Formula; Symmetry; Case; measured; Method; Remark; Result
La2CoNbS6; P4/mmm; -; -; WC; doubtful; net spin moment 0.05 μB/atom
LiFePO4; R-3; +4.5% biaxial strain in (0001), no Poisson relaxation; -; PBEsol; not the ground state; computed VBM–CBM gap 0.00 eV
LaNbSe4; P-4m2; at 4.5 GPa; -; PBE; -; mean density of states in a window of roughly ±0.2 eV centred on EF 0.325 states/eV per atom
In3GaSe3S; P3m1; +2% biaxial strain in the (0001) plane; -; PBE+D3(BJ); -; "cell parameter a 3.999 angstrom; c-axis length 16.20 angstrom; calculated density 5.056 g/cm³; average nearest-neighbor distance 2.600 angstrom; shortest center-to-vertex distance in the S coordination polyhedron 2.562 angstrom; longest S bond length in the first coordination shell 2.562 angstrom"
BiNb2Ge2Sb; P4mm; -0.8% (100) biaxial strain; -; PET-MAD-S 1.6 (machine-learned potential); -; "strain energy 1.537 meV atom⁻¹; ⟨σ∥⟩ (tension positive) -1.600 GPa"
GaSe; -; sheet, +0.5% uniaxial strain along the shortest lattice vector; -; PBEsol; -; "hole effective mass (harmonic mean over directions) 2.983 m₀; strain energy 0.114 meV atom⁻¹; uniaxial stress (tension positive) 0.353 N/m"
ZrW3TiC5; R3m; +2.4% biaxial strain in (0001), no Poisson relaxation; -; PBEsol; -; "mean density of states in a window of roughly ±0.2 eV centred on EF 0.423 states/eV per atom; ⟨σ∥⟩ (tension positive) 15.94 GPa"
Fe7Co; Im-3m; -; -; PBE; -; enthalpy of formation -0.02 eV atom⁻¹
rocksalt HfC; -; -; a = 4.637 Å, density 12.76 g/cm³ (cubic, theoretical (fully dense)); PBEsol; -; "cell parameter a 4.605 angstrom; calculated density 12.96 g/cm³; average nearest-neighbor distance 2.302 angstrom; shortest distance between hafnium and a neighbouring atom 2.302 angstrom"
MnPS3; C2/m; +1.6% (001) biaxial strain; unstrained MnPS3 (monoclinic, C2/m): optical gap 3.0 eV; LDA; -; computed VBM–CBM gap 0.92 eV
ZrGeO4; I41/a; +2.4% (110) biaxial strain; -; PBE+rVV10L; -; computed direct gap Eg,dir 3.973 eV
ZrWGa6; C2/m; -; -; MACE-MPA-0 (machine-learned potential); -; cell volume per atom 16.1 Å3/atom
Be2ZnCl6; C222; -; -; SevenNet-l3i5 (machine-learned potential); -; wavenumber of the lowest-lying optical phonon at the Brillouin zone centre (negative if imaginary) -67.52 1/cm
NbWAl6; Cmmm; -; -; MACE-MPA-0 (machine-learned potential); without LO-TO splitting; highest optical phonon frequency at Γ 368 1/cm
hexagonal GaP; -; -; GaP (wurtzite, P63mc): band gap 2.13 eV (nanostructure, 4 K); GW (G0W0 from PBEsol); -; computed VBM–CBM gap 1.98 eV
CoPtNiSi6; P3m1; -; -; MACE-MPA-0 (machine-learned potential); without LO-TO splitting; highest optical phonon frequency at Γ 363 1/cm
ilmenite MgTiO3; -; under 9 GPa; MgTiO3 (R-3) at ambient pressure: band gap 3.7 eV (298 K); PBE0; -; computed VBM–CBM gap 6.10 eV
SrBrI; P3m1; -; -; rev-vdW-DF2; -; "C33 14.71 GPa; C44 5.28 GPa"
Sc2CuO3S; P-6m2; -; -; r²SCAN; -; computed VBM–CBM gap 0.00 eV
Sc2BiAlO6; R3; -; -; WC; -; computed direct gap Eg,dir 2.593 eV
CsCl-type RhAl; -; -; density 8.1 g/cm³ (X-ray), a = 2.981 Å (B2); PBE; -; "calculated density 7.968 g/cm³; average nearest-neighbor distance 2.600 angstrom; cell parameter a 3.002 angstrom; ⟨d⟩ from the Rh site to its 8 NNs 2.600 angstrom"
Cd3SnSe3Te; P3m1; -; -; PBEsol+D3(BJ); -; enthalpy of formation -0.31 eV atom⁻¹
MgMnTe2; R3m; -; -; PBE; not the ground state; enthalpy of formation -0.48 eV atom⁻¹
ordered Zr0.5Ti0.5Si0.5Ge0.5; Pmm2; -; -; PBEsol; -; mean density of states in a window of roughly ±0.2 eV centred on EF 0.412 states/eV per atom
chalcopyrite MgSiN2; -; -; -; PBE; -; "⟨ε∞⟩ 4.426; mean long-wavelength refractive index 2.104; birefringence Δn (ne − no) 0.076"
ordered Pd2Ge0.75Si0.25; Pmm2; under 8 GPa; -; PBEsol; -; mean density of states in a window of roughly ±0.4 eV centred on EF 0.427 states/eV per atom
cubic HgTe; F-43m; under uniaxial strain of +2.4% in the [001] direction; unstrained HgTe (F-43m): volume 33.50 Å³/atom (diffraction); Stillinger-Weber (force field); -; cell volume per atom 33.9 Å3/atom
MgBr2; -; sheet; -; HSE06@PBE; -; E_vac − E_VBM 8.11 eV
LaVTe4; P2/m; -; -; HSE06; -; maximum spin magnetic moment on a single atom 1.861 Bohr magnetons
Al2GaP2As; Cm; -; -; PET-OMat-S (machine-learned potential); -; cell volume per atom 21.8 Å3/atom
AgSb; Cmcm; -; -; LDA; -; cell volume per atom 21.3 Å3/atom
Fe2Co2Pd; R3m; -; -; r²SCAN; doubtful: two programs disagree under PBEsol; enthalpy of formation 0.05 eV atom⁻¹